DFT results

[PBEsol] InGa4P4Sb [R3m], +0.5% uniaxial strain along [0001]: V/N = 22.8 Å^3/atom
[r2SCAN+rVV10] AsIW [P-6m2, No. 187]: density of electronic states g(E) within roughly 0.2 eV on either side of the Fermi level = 0.889 states/eV per atom
[LDA] GeLi8O6 [P6_3cm, No. 185], [1-100] axis strained by +4.5%, remaining dimensions unchanged: calculated lowest direct band-gap energy E_dir = 3.699 eV
[LDA] CuPt-ordered InGaSb2 [R3m]: V/N = 31.1 Å^3/atom
[optB88-vdW] Cl9K3Sb2 [P321, No. 150], (0001) plane strained biaxially by +1.5%: calculated lowest direct band-gap energy E_dir = 2.709 eV
[BLYP] TiNiAl2 [P3m1] (remark: doubtful): density of electronic states g(E) within roughly 0.2 eV on either side of the Fermi level = 0.494 states/eV per atom
[PBE] ordered Sn0.125Si0.375Ge0.5 [P3m1, No. 156], (0001) plane strained biaxially by +1.2%: V/N = 24.4 Å^3/atom
[PBE] wurtzite ZnO [P63mc]: elastic tensor component C33 = 202.2 GPa, elastic tensor component C44 = 36.62 GPa, Poisson's ratio from the Hill-averaged bulk and shear moduli = 0.357, longitudinal wave velocity of the polycrystalline aggregate = 5.812 km/s, shear sound speed (polycrystalline) = 2.742 km/s, Θ_D (elastic) = 396.9 K; vs lab value: C33 211 GPa, C44 42.5 GPa (hexagonal (6mm), single crystal), Poisson's ratio 0.345 (isotropic average of measured elastic constants), longitudinal speed of sound 6.4 km/s (zincite), transverse speed of sound 2945 m/s (wurtzite), Debye temperature 415 K
[PBE+U] sodium silver chromium oxide Na2AgCrO3 [P-1, No. 2]: total magnetic moment per atom = 0.43 μB per atom
[PBE] Ga2B3N3As2 [Cm]: V/N = 11.3 Å^3/atom
[PBEsol] GePd6Si2 [P-6, No. 174]: density of electronic states g(E) within roughly 0.4 eV on either side of the Fermi level = 0.210 states/eV per atom
[HSE06@PBE] zinc blende cadmium selenide [F-43m, No. 216]: calculated lowest direct band-gap energy E_dir = 1.374 eV; vs lab value: band gap 1.7 eV (sphalerite, 300 K, direct)
[PBEsol] lutetium niobate (LuNbO4) [P2_1, No. 4] (remark: doubtful): hole effective mass (harmonic mean over directions) = 2.666 m_e
[PBE+D3(BJ)] tin platinum sulfide SnPtS4 [C2/m, No. 12], (100)-plane biaxial strain: +2%, cell clamped out of plane: hole effective mass (harmonic mean over directions) = 0.617 m_e, total energy per atom referenced to zero strain = 9.475 meV/atom, half-trace of the in-plane stress tensor (compression negative) = 3.663 GPa
[LDA] hcp lanthanum, uniaxial [11-20] strain of +2.4% (remark: doubtful): total energy per atom referenced to zero strain = 2.638 meV/atom
[r2SCAN] iridium boride Ir2B3 [C2/m, No. 12], uniaxial [001] strain of +1.5%: first-shell B bond distance (max.) = 2.249 Å, ⟨ε_⊥⟩ = -0.595 %